{"compound": "Nb₄Ni₂C", "space_group": "Fd3̄m", "method": "r²SCAN", "volume [Å³/atom]": 14.2}
{"compound": "Tb2Ti2O7", "space_group": "Fd-3m", "method": "HSE06", "volume [Å³/atom]": 11.7}
{"compound": "Hf4CoAg", "space_group": "F-43m", "method": "PBEsol", "volume [Å³/atom]": 18.8}
{"compound": "Ruddlesden-Popper Sr₃Fe₂O₆", "method": "HSE06", "volume [Å³/atom]": 13.8}
{"compound": "Ca2Ag3Zn", "space_group": "Cm", "method": "revTPSS", "volume [Å³/atom]": 21.9}
{"compound": "Sr2W2N5", "space_group": "C2/m", "method": "r²SCAN", "volume [Å³/atom]": 15.6}
{"compound": "MgGa₂SnN₄", "space_group": "Pc", "method": "r²SCAN+rVV10", "volume [Å³/atom]": 12.5}
{"compound": "Mg₂Pt₆B", "space_group": "P4/mmm", "method": "revTPSS", "volume [Å³/atom]": 14.6}
{"compound": "KYS₂", "space_group": "R3̄m", "expt.": "volume 25.54 Å³/atom (293 K, diffraction)", "method": "r²SCAN+rVV10", "volume [Å³/atom]": 25.5}
{"compound": "RbAu3Se2", "space_group": "P-3m1", "expt.": "volume 28.17 Å³/atom (diffraction)", "method": "r²SCANh", "volume [Å³/atom]": 29.8}
{"compound": "Ir₃Si₄", "space_group": "Pnma", "method": "r²SCAN", "volume [Å³/atom]": 14.5}
{"compound": "HfZr₂N₄", "space_group": "Cmcm", "method": "r²SCAN", "volume [Å³/atom]": 12.1}